DFT results

TiSb2O5 (Pbcn) by DFT-r2SCAN -> net magnetic moment μ 0.00 Bohr magnetons per atom
Cu2 Na1 S2 (R-3m, #166) by r²SCAN+rVV10 -> mean atomic volume 17.8 A^3/atom
thallium perrhenate (P2_1, #4) by DFT-HSE06 -> computed E_gap 4.67 eV
CsSn2Br5 (Ima2) by DD-r²SCANH with spin-orbit coupling -> computed E_gap 3.90 eV; vs measured: CsSn2Br5 (I4/mcm): optical gap 3.3 eV (powder, diffuse reflectance)
Li3LuAs2 (P-3m1) by DFT-r2SCAN -> bulk modulus B0 60 GPa
MgF2 (I4/m) by DFT-r2SCAN -> static relative permittivity 3.8; vs measured: MgF2 (P42/mnm): static permittivity 5.1 (ceramic, hot-pressed)
Ga3 Ir2 Pt1 Ti3 (P-62m, #189) by DFT-r2SCAN -> mean atomic volume 15.2 A^3/atom
Li2CaSiO4 (I-42m), wavelength: 1064 by at 1064 nm, r²SCAN carried to HSE06's gap by Miller's rule -> effective NLO coefficient at 1064 nm for optimised phase-matching angles 0.28 pm/V, phase-matched figure of merit d_eff²/n³ at 1064 nm 0.02 pm²/V², powder d_eff (λ = 1064 nm) 0.31 pm/V, maximum SHG coefficient d for parallel pump and harmonic polarizations at 1064 nm 0.43 pm/V
Ge6 Ir7 Mg4 (Im-3m, #229) by a learned potential, quasi-harmonic to first order, on a structure that the potential relaxed and DFT didn't -> thermal expansion coefficient along the c axis at 300 K from a machine-learned potential 9.3 ppm/°C
Lu1 Sc2 Te3 (P6_3/mmc, #194) by DFT-r2SCAN -> E_f -1.29 eV atom⁻¹
Cl3 Ge1 H3 O1 (R3, #146) by r²SCAN+D4 -> mass per unit volume 1.99 g/cm3, energy relative to competing phases 27 meV/atom
La1 Si3 Tc1 (I4mm, #107) by DFT-PBEsol -> E_f -0.60 eV atom⁻¹
OsAl2 (I4/mmm) by time-dependent LDA -> TDDFT principal electron energy-loss peak position 20.5 eV
As1 Br1 Sn1 (P3m1, #156) by r²SCAN+rVV10 -> computed Kane parameter Ep for the transition across the lowest direct bandgap 7.97 eV, computed offset of the absorption edge above Eg 0.03 eV
Br1 I3 Se2 Zn4 (C2, #5) by the Wannier-Mott model (on r²SCAN's masses and permittivity) -> exciton Bohr radius (Wannier-Mott model) 15.6 Å, Wannier-Mott exciton binding energy 0.096 eV
Au1 In1 Mg1 (F-43m, #216) by the learned potential PET-MAD, at its own relaxed structure and not DFT's -> volume V after geometry optimisation with a machine-learned force field 22.44 A^3/atom, ML-potential energy of formation for structures optimised with the same potential -0.425 eV atom⁻¹, MLIP energy above competing phases (MLIP-relaxed structures) 3 meV/atom
Au1 C58 Cs7 (P2/m, #10), wavelength: 633, thickness: 10 by DFT-r2SCAN -> plasma energy (minimum over polarisation directions) 0.80 eV, principal plasma energy ratio ħω_p,mid/ħω_p,max 0.91, width of the transparency window above the lowest plasmon 0.66 eV, optical reflectivity at a wavelength of 633 nm 28 %, plasmonic figure of merit −ε′/ε″ at 633 nm 0.00, perceptual lightness L* 36
calcium thioaluminate (I-4, #82), compare: structure by DFT (LDA) -> LDA equilibrium volume 21.04 A^3/atom, E_f (LDA) -1.430 eV atom⁻¹
Ag1 S1 Se1 (P2/m, #10) by DFT-r2SCAN -> mean atomic volume 21.9 A^3/atom
lithium bismuthate (R3c, #161) by DFT-r2SCAN -> mass per unit volume 7.58 g/cm3, energy relative to competing phases 9 meV/atom, energy of cohesion 3.81 eV atom⁻¹
PbGeS2 (Pmc21) by r²SCAN+rVV10 -> lowest zone-centre optical mode frequency 31 cm-1, highest phonon frequency at Γ with the non-analytical term correction 343 cm-1
Al5 Co1 Ti1 (P4/mmm, #123) by DFT-PBEsol -> electrical resistivity at 300 K 12.1 μΩ cm
CsBaF3 (R3c) by DFT-r2SCAN -> mass per unit volume 4.37 g/cm3, energy relative to competing phases 60 meV/atom, energy of cohesion 4.66 eV atom⁻¹
B2 C1 Y1 (R-3m, #166) by DFT-r2SCAN -> E_f -0.56 eV atom⁻¹